{"formula": "WRh7", "sg": "Fm-3m", "xc": "LDA", "remark": "doubtful: it includes the strain energy of another functional's geometry", "heat of formation [eV per atom]": -0.10}
{"formula": "KLiIrCl6", "sg": "P312", "xc": "PBEsol", "heat of formation [eV per atom]": -1.16}
{"formula": "magnesium silicon nitride", "sg": "P-6m2", "xc": "LDA", "heat of formation [eV per atom]": 0.05}
{"formula": "SnAu2GeP4", "sg": "I-42m", "xc": "PBEsol", "heat of formation [eV per atom]": -0.01}
{"formula": "Ti4CrMoCo2", "sg": "P4/mmm", "xc": "r2SCAN", "heat of formation [eV per atom]": -0.21}
{"formula": "InMnVF6", "sg": "P312", "xc": "PBEsol", "heat of formation [eV per atom]": -2.29}
{"formula": "BiRhF6", "sg": "R-3", "xc": "HSE06", "heat of formation [eV per atom]": -2.14}
{"formula": "B2 MgY", "sg": "Pm-3m", "xc": "LDA", "heat of formation [eV per atom]": -0.10, "expt.": "formation enthalpy = -25.2 kJ/mol (powder)"}
{"formula": "LaRuZn", "sg": "P-62m", "xc": "PBEsol", "heat of formation [eV per atom]": -0.19}
{"formula": "CdPb4S5", "sg": "I4/mmm", "xc": "MACE-MPA-0 (machine-learned potential)", "heat of formation [eV per atom]": -0.52}
{"formula": "Ba2Au3In4Ga", "sg": "P-4m2", "xc": "PET-OMat-S (machine-learned potential)", "heat of formation [eV per atom]": -0.53}
{"formula": "Nb2RuTi3", "sg": "P63/mmc", "xc": "HSE06", "heat of formation [eV per atom]": -0.29}
{"formula": "MnFe2Co4Pd2", "sg": "P3m1", "xc": "MS0", "remark": "doubtful: it includes the strain energy of another functional's geometry", "heat of formation [eV per atom]": -0.01}
{"formula": "Cd6S4SeTe", "sg": "P3m1", "xc": "PBEsol", "heat of formation [eV per atom]": -0.56}
{"formula": "Li4Zn3", "sg": "I4/mmm", "xc": "PET-OMAD-S (machine-learned potential)", "heat of formation [eV per atom]": -0.11}
{"formula": "Rh4Ni2In2BC", "sg": "I4/mmm", "xc": "r2SCAN", "heat of formation [eV per atom]": -0.28}
{"formula": "TiNb2Si3Ge3", "sg": "C2", "xc": "PBEsol", "heat of formation [eV per atom]": -0.56}
{"formula": "Zn4SSe2Te", "sg": "I-42m", "xc": "PBEsol", "heat of formation [eV per atom]": -0.62}
{"formula": "LiNbRhAl", "sg": "F-43m", "xc": "RPA@r2SCAN", "heat of formation [eV per atom]": -0.57}
{"formula": "Mg5Se4Te", "sg": "I4/mmm", "xc": "PBEsol", "heat of formation [eV per atom]": -1.15}
{"formula": "ZnPd2Ag", "sg": "Fm-3m", "xc": "RPA@r2SCAN", "heat of formation [eV per atom]": -0.34}
{"formula": "FeGa", "sg": "Pm-3m", "xc": "GAM", "heat of formation [eV per atom]": -0.21}
{"formula": "MgCdCu3Al", "sg": "P63mc", "xc": "PBEsol", "heat of formation [eV per atom]": -0.19}
{"formula": "Nb2W4Mo3", "sg": "P-3m1", "xc": "r2SCAN", "heat of formation [eV per atom]": -0.05}